TaNiSi2 (I4/mmm), at 7.5 gigapascals; DFT (PBEsol); a-axis lattice constant 3.591 Å; unit-cell edge length c 7.947 Å; mass per unit volume 9.588 g/cm^3; average nearest-neighbor distance ⟨d_NN⟩ 2.539 Å; minimum first-shell distance around Si 2.539 Å; d_max from Si to its first coordination shell 2.678 Å
rock-salt zirconium mononitride (Fm-3m); DFT (PBE) (remark: without LO-TO splitting); highest optical phonon frequency at Γ 478 cm^-1
ordered ZnGeAs0.5P1.5 (C2), at 6 gigapascals; HSE06@PBE; calculated minimum direct energy gap 1.835 eV
ordered Mg0.25Zn0.75O (I-42m); DFT (PBE); a-axis lattice constant 4.621 Å; unit-cell edge length c 9.239 Å; mass per unit volume 4.789 g/cm^3; average nearest-neighbor distance ⟨d_NN⟩ 1.992 Å; minimum first-shell distance around Zn 2.006 Å; d_max from Zn to its first coordination shell 2.007 Å
HfWO5 (I4mm), at 9 gigapascals; DFT (PBEsol); CBM effective mass 0.42 m0
ordered Mg0.2Hg0.2Zn0.6S (R3m); PW91 (remark: without LO-TO splitting); highest optical phonon frequency at Γ 387 cm^-1
FeCoPd2 (F-43m); PET-OMat-S (machine-learned potential); elastic modulus C11 135.4 GPa; elastic modulus C12 178.8 GPa; elastic modulus C44 73.35 GPa
HfSeS (P-3m1), (0001) biaxial strain, ε = -3%; PBE+D3(BJ); a-axis lattice constant 3.547 Å; unit-cell edge length c 23.96 Å; mass per unit volume 7.365 g/cm^3; average nearest-neighbor distance ⟨d_NN⟩ 2.580 Å; minimum first-shell distance around S 2.524 Å; d_max from S to its first coordination shell 2.527 Å
Ti3VO8 (Cmmm), (001) biaxial strain, ε = +1.2%; DFT (PBEsol); a-axis lattice constant 6.539 Å; b lattice parameter 6.571 Å; unit-cell edge length c 5.784 Å; mass per unit volume 4.310 g/cm^3; average nearest-neighbor distance ⟨d_NN⟩ 1.924 Å; minimum first-shell distance around V 1.902 Å
Heusler Cu2CoSn, at 2 gigapascals; r2SCAN meta-GGA (remark: doubtful: the run may have ended in a false, metastable or unconverged electronic or spin state); average volume per atom 13 Å³/atom
V2MoO8, atomically thin sheet; DFT-LDA (remark: doubtful); IP 8.7 eV
MnCdSn2O6 (R3); DFT (PBE) (remark: doubtful); DOS within ~0.2 eV of E_F 0.058 states/eV per atom; spin polarization near the Fermi level 81.87 %
ordered HgS0.25Se0.25Te0.5 (P3m1), uniaxial strain ε = +2.4% along [0001]; PET-OMAD-S (machine-learned potential); average volume per atom 31 Å³/atom
Sc3InAl2N6 (C2); r2SCAN meta-GGA; hole effective mass (harmonic mean over directions) 0.518 m0
CuFePt2F12 (P-1); DFT (PBEsol); net spin moment 0.3 μ_B/atom
KNbO3 (Pm-3m), +0.75% biaxial strain in the (001) plane; GW (G0W0@PBEsol); calculated E_g 2.5 eV
KGdPdO3 (C2/m); PBE+U; a-axis lattice constant 13.15 Å; b lattice parameter 3.929 Å; unit-cell edge length c 7.519 Å; interaxial angle β in the conventional cell 104.5 deg [experiment: a = 13.021, b = 3.91, c = 7.321 Å (294 K, X-ray diffraction, on the paper's own axes)]
Ge2BiGaTe5 (P3m1), (0001) biaxial strain, ε = -3%; DFT-LDA; average volume per atom 27 Å³/atom
HfWVC3 (P-3m1), P-3m1 order with 0% unlike pairs; RPBE (remark: doubtful: it includes the strain energy of another functional's geometry); ΔE relative to the P3m1 configuration 18.82 meV atom⁻¹
TiSiC2 (P3m1), (0001) biaxial strain, ε = +2%; DFT-LDA; average volume per atom 12 Å³/atom
Cu5NiSn2 (Pmm2), uniaxial strain ε = +0.8% along [010]; DFT (PBE); a-axis lattice constant 4.335 Å; b lattice parameter 5.455 Å; unit-cell edge length c 4.840 Å; mass per unit volume 8.906 g/cm^3; average nearest-neighbor distance ⟨d_NN⟩ 2.632 Å; minimum first-shell distance around Sn 2.670 Å
Zn3InGaO6 (R3m), uniaxial strain ε = +1% along [0001]; DFT-LDA; hole effective mass (harmonic mean over directions) 0.822 m0
cubic perovskite lead metastannate; AM05; average volume per atom 14 Å³/atom [experiment: PbSnO3 (Fd-3m): volume = 15.39 Å³/atom (diffraction)]
TiSi3O8 (Cmmm), (100) biaxial strain, ε = -1.6%; DFT (PBEsol); CBM effective mass 1.70 m0